Task: estimate the DFT-PBEsol result for Ru2FeSi (Fm-3m).
Answer: volume 12.4 Å³/atom

Q: What does DFT-PBE give for TaNb5N6 (C2/m)?
A: The volume is 10.9 Å³/atom.

Q: What does GFN1-xTB (tight binding) give for Ru (+2.25% biaxial strain in the (0001) plane)?
A: The lowest optical phonon at the zone centre (negative if imaginary) is 152.3 cm⁻¹.

Task: estimate the DFT-PBE result for SnWO5 (I4mm) (at 3 GPa).
Answer: lattice constant a 5.325 Å, lattice constant c 9.177 Å, density 4.882 g/cm³, mean distance to the nearest neighbour 1.861 Å, shortest distance from W to its first shell of neighbours 1.793 Å and longest distance from W to its first shell of neighbours 1.864 Å

Task: estimate the vdW-DF-cx result for BN (#42).
Answer: volume 8.7 Å³/atom
As measured, BN (F-43m) has a volume of 5.91 Å³/atom (diffraction).

Q: What does vdW-DF-C09 give for B6Sr (#221) (remark: without LO-TO splitting)?
A: The highest zone-center phonon is 1286 cm-1.

Task: estimate the DFT-PBEsol result for GeSi3O8 (C2/m) (+1% biaxial strain in the (100) plane, other dimensions held).
Answer: hole mass (harmonic mean over directions) 1.248 m_e and mean in-plane stress, positive in tension 6.858 GPa

Q: What does DFT-r2SCAN give for LaFeO3 (R3m)?
A: The magnetic moment is 0.00 μB/atom.
As measured, LaFeO3 (orthorhombic perovskite, Pnma) has a saturation moment per atom of 0.0088 μB (single crystal, in a saturating field, weak ferromagnetic moment of canted antiferromagnet).

Task: estimate the LAK result for AlAs (-1% biaxial strain in the (001) plane).
Answer: lowest optical phonon at the zone centre (negative if imaginary) 366.7 cm⁻¹

Task: estimate the DFT (LDA) result for MnPtSb (P-43m) (remark: doubtful: it includes the strain energy of another functional's geometry).
Answer: formation energy 0.16 eV/atom

Task: estimate the DFT-PBEsol result for GaInP2 (#156) (-4.5% biaxial strain in the (0001) plane, other dimensions held).
Answer: energy relative to the unstrained cell 55.89 meV/atom and mean in-plane stress, positive in tension -9.637 GPa

Task: estimate the DFT-r2SCAN result for a 2D form of PtS2Se2Zr (+1.5% biaxial strain in its plane).
Answer: hole mass (harmonic mean over directions) 0.774 m_e, energy relative to the unstrained cell 4.248 meV/atom and mean in-plane stress, positive in tension 1.226 N/m

Task: estimate the r2SCAN+D4 result for brucite-type CdH2O2.
Answer: lowest optical phonon at the zone centre (negative if imaginary) 250.2 cm⁻¹

Q: What does r2SCAN+rVV10 give for HfS4W (#156)?
A: The theoretical band gap is 0.00 eV.

Task: estimate the DFT-r2SCAN result for InGa3Sb3As (P3m1).
Answer: bulk modulus 53 GPa

Q: What does DFT-PBE give for B2 AlSc (+3% biaxial strain in the (111) plane)?
A: The lowest optical phonon at the zone centre (negative if imaginary) is 250.2 cm⁻¹.